Computed values

Calculations on Y5RhAu9 in I4mm with r2SCAN yield a room-temperature resistivity of 26.7 μΩ-cm.
With r2SCAN+rVV10, we obtain for LiGa2AsSe2 in I-4m2 (temperature: 300) a lattice thermal conductivity along the most conductive direction at room temperature (BTE, r2SCAN) of 22.41 W/m·K, a Tr(κ_L)/3 of the isotopically pure material at room temperature (BTE, r2SCAN functional) of 18.53 W/m·K, a 4-phonon to total scattering rate ratio for heat-carrying modes (phonon BTE, r2SCAN, 300 K) of 14.2 %, a thermal-conductivity-weighted median phonon mean free path at room temperature from r2SCAN BTE calculations of 130.7 nm, an aa component of the lattice thermal conductivity tensor at room temperature (BTE with r2SCAN force constants) of 22.41 W/m·K and a lattice thermal conductivity along the b axis at room temperature (BTE, r2SCAN) of 22.41 W/m·K.
Calculations on the (112) facet of Na9Sr(CN2)5(N3) in P4/mmm, tetragonal with r2SCAN yield an E_surf of 1.58 J/m2.
With Boltzmann equation in PET-MAD, on a structure that the potential relaxed and DFT didn't, we obtain for GaBO3 in R-3c, rhombohedral (temperature: 300) a coherence fraction κ_C/κ_L at room temperature (MLIP, BTE) of 2.00 %, a four-phonon scattering fraction for heat-carrying phonons at room temperature (BTE, MLIP) of 3.0 %, a Λ_50 at room temperature (phonon BTE, MLIP) of 29.7 nm, a BTE-calculated a-axis lattice thermal conductivity κ_L at room temperature using a machine learning potential (MLP) of 14.95 W/m·K, a BTE-calculated LTC along the b axis at room temperature using a machine-learning force field (MLFF) of 14.95 W/m·K and a κ_L,c(300 K) from MLIP + phonon BTE of 16.27 W/m·K.
With Boltzmann equation in r2SCAN+rVV10, with Mg's mass set to 1, we obtain for MgBeC in P4/nmm (temperature: 300, mass of: Mg, mass: 1.0) an orientation-averaged phonon thermal conductivity at room temperature from the Boltzmann transport equation using r²SCAN and a modified mass for one element of 52.73 W/m·K, a r2SCAN Boltzmann-transport lattice thermal conductivity κ_l along the best-conducting direction at room temperature after mass substitution on one element of 66.25 W/m·K, a minimum over directions of the lattice thermal conductivity κ_l at room temperature from r2SCAN Boltzmann transport with mass substitution on one element of 25.70 W/m·K, a ratio of κ_ph along the most conductive direction to that along the least conductive at room temperature with one element assigned a different mass (Boltzmann transport, r²SCAN meta-GGA) of 2.58, a κ_lat (avg., isotopically pure, 300 K, r2SCAN-BTE, mass of one element modified) of 53.65 W/m·K and a mean relative phonon linewidth at room temperature (BTE, r2SCAN, one element's mass changed) of 0.41 %.
With PBEsol, we obtain for the (110) facet of BeMoO4 in F-43m, cubic an E_surf of 0.34 J/m2.
With r2SCAN, we obtain for LiFeAs in I-4m2, tetragonal a volume of 16.4 Å3/atom. In the lab, LiFeAs (P4/nmm) shows a volume of 14.94 Å³/atom (100 K, diffraction).
Calculations on SiO2 in Ibam with r2SCAN yield a formation energy of -3.02 eV per atom. Measurements on SiO2 (phase not stated) find a formation enthalpy of -910.9 kJ/mol (298 K).